Calculated properties

## LiF (lithium fluoride), (111)-plane biaxial strain: +0.5%
SCAN results
atomic volume: 8.1 Å³ per atom
experiment: unstrained LiF (Fm-3m): volume 8.17 Å³/atom (diffraction)

## LuScInN3 (I4mm)
DFT (PBEsol) results
atomic volume: 12.4 Å³ per atom

## Pb2CdTe3 (P-3m1)
DFT-LDA results
atomic volume: 30.0 Å³ per atom

## TiSiC2 (P-4m2), -2.4% biaxial strain in the (110) plane
DFT (PBEsol) results
atomic volume: 11.4 Å³ per atom

## Na2In (I4/mcm)
optB88-vdW results
atomic volume: 31.7 Å³ per atom

## CdTe (cadmium(II) telluride)
DFT (PBEsol) results
atomic volume: 34.4 Å³ per atom
experiment: volume 34.01 Å³/atom (diffraction)

## In2PAs (R-3m)
DFT (PBE) results
atomic volume: 22.9 Å³ per atom

## TiSi3C4 (P-4m2)
GFN1-xTB (tight binding) results
atomic volume: 11.3 Å³ per atom

## CdPbF4 (P4/mmm)
DFT (PBE) results
atomic volume: 15.7 Å³ per atom

## CaMg2Bi2 (P-3m1), P = 2 GPa
DFT (PBEsol) results
atomic volume: 28.1 Å³ per atom
experiment: CaMg2Bi2 (P-3m1) at ambient pressure: volume 29.76 Å³/atom (diffraction)

## D022 niobium trialuminide
DFT (PBEsol) results
atomic volume: 15.7 Å³ per atom

## AlN (aluminium nitride), (0001)-plane biaxial strain: +3%
DFT (PBE) results
atomic volume: 11.1 Å³ per atom
experiment: unstrained AlN (P63mc): volume 10.43 Å³/atom (diffraction)